DFT results

Formula & Space group & Method & Remark & Result & expt. \\
\hline
C15 HfV$_2$ & - & revTPSS & - & unit-cell edge length a 7.243 angstrom & a = 7.412 Å (diffraction) \\
tetragonal CdSiP$_2$ (cadmium silicon diphosphide) & No. 122 & r2SCAN meta-GGA & - & unit-cell edge length a 5.692 angstrom; lattice parameter c 10.479 angstrom & a = 5.678, c = 10.423 Å (tetragonal) \\
Er2CdS4 & Fd-3m & BLYP & - & unit-cell edge length a 11.396 angstrom & a = 11.1 Å (experimental value from ICSD) \\
MoSi2-type Hf2Cu & I4/mmm & r2SCAN meta-GGA & - & unit-cell edge length a 3.158 angstrom; lattice parameter c 11.129 angstrom & a = 3.164, c = 11.153 Å (C11b) \\
orthorhombic Cs$_2$Sb & No. 62 & AM05 & it relaxed far from the starting structure & unit-cell edge length a 16.474 angstrom; unit-cell parameter b 6.516 angstrom; lattice parameter c 10.954 angstrom & a = 15.985, b = 6.319, c = 10.995 Å (diffraction, on the paper's own axes) \\
sodium bromate (NaBrO3) & P2_13, No. 198 & BEEF-vdW & - & unit-cell edge length a 6.862 angstrom & a = 6.707 Å (single crystal, 298.2 K, X-ray diffraction) \\
Ni2In-type MnPtGa & - & revTPSS & - & unit-cell edge length a 4.298 angstrom; lattice parameter c 5.423 angstrom & a = 4.334, c = 5.583 Å (single crystal, 300 K, single-crystal X-ray diffraction) \\
tetragonal TbVO$_4$ (terbium orthovanadate) & No. 141 & DFT (PBEsol) & - & unit-cell edge length a 7.141 angstrom; lattice parameter c 6.250 angstrom & a = 7.177, c = 6.326 Å (powder) \\
Be & P63/mmc & BEEF-vdW & - & unit-cell edge length a 2.264 angstrom; lattice parameter c 3.554 angstrom & a = 2.285, c = 3.583 Å (hcp) \\
orthorhombic LaTe$_3$ (lanthanum tritelluride) & No. 63 & SCAN & - & unit-cell edge length a 4.396 angstrom; unit-cell parameter b 27.224 angstrom; lattice parameter c 4.396 angstrom & a = 4.392, b = 26.245, c = 4.417 Å (powder XRD, on the paper's own axes) \\
monoclinic SnGeS$_3$ & No. 14 & r2SCAN+D3 & - & unit-cell edge length a 7.334 angstrom; unit-cell parameter b 10.232 angstrom; lattice parameter c 6.837 angstrom; beta 105.45 degrees & b = 10.22, c = 6.873 Å (on the paper's own axes) \\
rhombohedral NaInO$_2$ (sodium indate) & No. 166 & rev-vdW-DF2 & - & unit-cell edge length a 3.261 angstrom; lattice parameter c 16.404 angstrom & a = 3.235, c = 16.35 Å (CsCl2I type) \\
trigonal Cr$_2$N (chromium heminitride) & No. 162 & r2SCAN+D3 & - & unit-cell edge length a 4.826 angstrom; lattice parameter c 4.515 angstrom & a = 4.805, c = 4.479 Å (hexagonal close-packed, N superlattice, N-rich end of homogeneity range) \\
CaFeSi2O6 & C2/c & LAK & - & unit-cell edge length a 9.891 angstrom; unit-cell parameter b 9.037 angstrom; lattice parameter c 5.251 angstrom; beta 104.23 degrees & a = 9.845, b = 9.029, c = 5.245 Å (single crystal, 298 K, single-crystal X-ray diffraction, on the paper's own axes) \\
β-Ga2O3 & C2/m & vdW-DF2 & - & unit-cell edge length a 12.672 angstrom; unit-cell parameter b 3.139 angstrom; lattice parameter c 5.972 angstrom; beta 103.62 degrees & a = 4.982, c = 13.433 Å (298 K, on the paper's own axes) \\
β-caesium sulphate & - & MS2 & - & unit-cell edge length a 8.338 angstrom; unit-cell parameter b 6.253 angstrom; lattice parameter c 10.967 angstrom & a = 8.218, b = 6.244, c = 10.916 Å (diffraction, on the paper's own axes) \\